| compound | symmetry | system | functional | result | lab value |
|---|---|---|---|---|---|
| BaAl2GeS6 | P1 | - | r2SCAN | formation energy per atom -1.33 eV atom⁻¹ | - |
| Sr4Ta2O9 | P-3c1 | - | r2SCAN | electronic dielectric permittivity ε<sub>el</sub> (r2SCAN meta-GGA) 3.56 | - |
| Ta3Ge | P42/n | (110) surface | r2SCAN | r2SCAN-calculated energy of nondissociative adsorption of H<sub>2</sub>O -0.98 eV | - |
| Y3SbTe2 | C2/m | - | r2SCAN+rVV10 | formation energy per atom -1.54 eV atom⁻¹ | - |
| sodium zinc fluoride | Pnma | - | HSE06 | calculated energy band gap 6.45 eV | - |
| AgZnGaS3 | I-42d | - | HSE06 | magnetization M 0.00 μB per atom | - |
| MgAl<sub>2</sub>GeN<sub>4</sub> | I-42m | neutral vacant Ge site (VGe), Ge-rich chemical potentials | r2SCAN | ΔE<sub>f</sub> 8.45 eV | - |
| Ti<sub>3</sub>GaC | Cmcm | - | r2SCAN | theoretical density 5.33 g cm⁻³; E<sub>compound</sub> − E<sub>competing</sub> phases -41 meV/atom; cohesive energy 5.66 eV atom⁻¹; density of states at the Fermi level 0.63 per eV per atom | - |
| CaIn2O4 | Fd-3m | - | r2SCAN+rVV10 | calculated minimum direct band gap 2.62 eV | CaIn2O4 (orthorhombic, Pnma): band gap 3.88 eV (powder, diffuse reflectance) |
| Pd<sub>2</sub>AgGa | P4/mmm | - | r2SCAN | rigidity modulus 46 GPa; Young's modulus 125 GPa | - |
| Zn<sub>2</sub>Fe(PO<sub>4</sub>)<sub>2</sub> | P-3 | - | r2SCAN+U | formation energy per atom -2.20 eV atom⁻¹ | - |
| SrTi<sub>2</sub>O<sub>5</sub> | Cmcm | - | r2SCAN | rigidity modulus 56 GPa; Young's modulus 148 GPa | - |
| Li<sub>3</sub>Ba<sub>2</sub>MgSb<sub>4</sub> | P-4m2 | - | r2SCAN | calculated energy band gap 0.00 eV | - |
| Be<sub>8</sub>Si<sub>8</sub>BSb<sub>15</sub> | C2 | - | PBEsol | magnetization M 0.00 μB per atom | - |
| Ti<sub>2</sub>MoIr | Fm-3m | - | r2SCAN+rVV10 | theoretical density 10.68 g cm⁻³; E<sub>compound</sub> − E<sub>competing</sub> phases -32 meV/atom; cohesive energy 6.53 eV atom⁻¹; density of states at the Fermi level 0.93 per eV per atom | - |
| Ti<sub>4</sub>C<sub>3</sub>Bi | P6<sub>3</sub>/mmc | - | r2SCAN | theoretical density 7.01 g cm⁻³; E<sub>compound</sub> − E<sub>competing</sub> phases 62 meV/atom; cohesive energy 6.26 eV atom⁻¹; density of states at the Fermi level 0.44 per eV per atom | - |